Computed values

With PBEsol, we obtain for CoCuMo2 (space group P3m1) an average volume per atom of 13.4 Å^3/atom.
Calculations on ZrSnSe4 (space group P-4m2) with PET-OMat-S (machine-learned potential) yield an average volume per atom of 25.8 Å^3/atom.
Calculations on WMo3O12 (space group Pm) with r2SCAN+rVV10 yield an average volume per atom of 12.3 Å^3/atom.
With PBE, we obtain for AuLiN2Pb (space group P-4m2) an average volume per atom of 15.7 Å^3/atom.
With rev-vdW-DF2, we obtain for Ge8SSe7 (space group Pm) (-3% biaxial strain in the (001) plane) an average volume per atom of 22.0 Å^3/atom.
Calculations on CHfN4W4 (space group R3m) with r²SCAN yield an average volume per atom of 10.7 Å^3/atom.
With SevenNet-l3i5 (machine-learned potential), we obtain for MgO6Si2Zn (space group R3) an average volume per atom of 9.2 Å^3/atom.
With BLYP, we obtain for ZrSiO4 (space group F-43m) an average volume per atom of 24.2 Å^3/atom. When ZrSiO4 (I41/amd) is measured, the volume is 10.88 Å³/atom (diffraction).
Calculations on HfN4Zr3 (space group P-6m2) (-0.75% equibiaxial strain in (0001)) with PBEsol yield an average volume per atom of 11.6 Å^3/atom.
Calculations on rock-salt SnTe (space group Fm-3m) with MACE-MPA-0 (machine-learned potential) yield an average volume per atom of 32.7 Å^3/atom. Measurements on it find a volume of 31.45 Å³/atom (diffraction).
With r²SCAN, we obtain for AsCo2 (space group P4/nmm) an average volume per atom of 12.3 Å^3/atom. Measurements on AsCo2 (P-62m) find a volume of 12.40 Å³/atom (diffraction).
With GFN1-xTB (tight binding), we obtain for NiAs-type AlAs (remark: doubtful: it relaxed to a cell whose proportions differ from the given one's by over 8%) an average volume per atom of 16.7 Å^3/atom. When AlAs (F-43m) is measured, the volume is 22.67 Å³/atom (diffraction).
With PBEsol, we obtain for HfO6Sr2Ti (space group Amm2) (+1% equibiaxial strain in (001)) an average volume per atom of 13.1 Å^3/atom.
With GFN1-xTB (tight binding), we obtain for GaIn2N3 (space group Cm) (+2.4% [001] uniaxial strain) an average volume per atom of 15.8 Å^3/atom.
With PET-OMat-S (machine-learned potential), we obtain for O5PbS2 (space group P2_1/c) (+2% equibiaxial strain in (001)) an average volume per atom of 18.0 Å^3/atom.
With Tersoff (force field), we obtain for 19H-CSi (+1.5% equibiaxial strain in (0001)) an average volume per atom of 10.6 Å^3/atom. In the lab, unstrained CSi (P3m1) shows a volume of 10.34 Å³/atom (diffraction).
Calculations on N5Nb4Ta (space group Amm2) (+0.75% equibiaxial strain in (001)) with PBEsol yield an average volume per atom of 10.8 Å^3/atom.
Calculations on INaO4 (space group I4_1/a) (-2.4% [110] uniaxial strain) with LDA yield an average volume per atom of 12.7 Å^3/atom. In the lab, unstrained INaO4 (I41/a) shows a volume of 14.18 Å³/atom (diffraction).
With PBEsol, we obtain for As2B3Sb (space group P3m1) (-1.6% [0001] uniaxial strain) an average volume per atom of 14.9 Å^3/atom.
Calculations on CPbSiSn (space group R3m) with rev-vdW-DF2 yield an average volume per atom of 20.7 Å^3/atom.
Calculations on CoPd (space group P-3m1) with PBE (remark: not the ground state) yield an average volume per atom of 13.3 Å^3/atom.
Calculations on GeN8Si5 (space group Pm) with PET-OMat-S (machine-learned potential) yield an average volume per atom of 10.9 Å^3/atom.
Calculations on CsCl-type CuZr with LAK yield an average volume per atom of 18.2 Å^3/atom.
With MACE-MPA-0 (machine-learned potential), we obtain for Pb2ZrSnO6 (space group P4mm) an average volume per atom of 14.7 Å^3/atom.